Computed values

MS-B86bl gives cubic rhenium(VI) oxide (+0.5% uniaxial strain along [111]) an atomic volume of 13.5 Å³ per atom. Experiment gives unstrained ReO3 (Pm-3m) a volume of 13.02 Å³/atom (diffraction).
DFT (PBEsol) predicts that K2Po (dipotassium polonide) (#139) has an atomic volume of 47.2 Å³ per atom.
DFT (LDA) gives GaAl6N4As3 (#160) an atomic volume of 14.6 Å³ per atom.
DFT (LDA) gives HfZrCN (#25) an atomic volume of 11.8 Å³ per atom.
BLYP gives Y4ZnAl3 (#123) an atomic volume of 24.3 Å³ per atom.
SevenNet-0 (machine-learned potential) gives MoPt2Ni2 (#12) (remark: doubtful: it relaxed to a cell whose proportions differ from the given one's by over 8%) an atomic volume of 13.6 Å³ per atom.
MACE-MPA-0+D3(BJ) (machine-learned potential) predicts that TiZrSnS6 (#8) (-1.6% biaxial strain in the (001) plane) has an atomic volume of 20.6 Å³ per atom.
hybrid DFT (HSE06) gives La3Y2LuSb3Bi3 (Cm) an atomic volume of 32.8 Å³ per atom.
DFT (PBEsol) gives FeRh2Pb (#139) an atomic volume of 15.3 Å³ per atom.
DFT (r2SCAN) gives Ba2AuO3 (#71) an atomic volume of 18.4 Å³ per atom.
DFT (PBEsol) predicts that SrSi (R-3m) has an atomic volume of 29.5 Å³ per atom. When SrSi (Cmcm) is measured, the volume is 27.64 Å³/atom (diffraction).
SevenNet-0 (machine-learned potential) predicts that Tl2PbCl4 (#12) (remark: doubtful: it relaxed to a cell whose proportions differ from the given one's by over 8%) has an atomic volume of 34.7 Å³ per atom.
BEEF-vdW gives orthorhombic copper germanium selenide (-1% biaxial strain in the (001) plane) an atomic volume of 22.8 Å³ per atom. When unstrained Cu2GeSe3 (Cc) is measured, the volume is 21.48 Å³/atom (293 K, diffraction).
r2SCAN+SOC predicts that Zr3Sc3Ru2Pd4 (#139) has an atomic volume of 17.8 Å³ per atom.
r2SCAN+D3(BJ) gives 1T-platinum(IV) selenide an atomic volume of 21.0 Å³ per atom. Measurements on PtSe2 (P-3m1) find a volume of 20.18 Å³/atom (diffraction).
MACE-MPA-0 (machine-learned potential) gives Ta6O (#12) an atomic volume of 16.7 Å³ per atom.
HSE12 predicts that Ti3VCr2N6 (#12) has an atomic volume of 9.2 Å³ per atom.
DFT (PBEsol) predicts that Na3Ag2AuF6 (C2/m) (-0.8% biaxial strain in the (001) plane) has an atomic volume of 14.8 Å³ per atom.
DFT (r2SCAN) gives ordered Mg0.25Cd0.5Zn0.25O (#25) an atomic volume of 13.9 Å³ per atom.
vdW-DF3-opt2 gives HgZnSn2Bi4 (I-4) an atomic volume of 36.7 Å³ per atom.
PET-OMat-S (machine-learned potential) gives KAlSbH (#160) an atomic volume of 26.7 Å³ per atom.
DFT (PBEsol) gives ordered Cd0.75Zn0.25Te0.75S0.25 (#25) an atomic volume of 29.8 Å³ per atom.
DFT (r2SCAN) gives Sr3PdAs4 (#71) an atomic volume of 27.3 Å³ per atom.
DFT (r2SCAN) predicts that BaCuZnAs2 (#119) has an atomic volume of 21.9 Å³ per atom.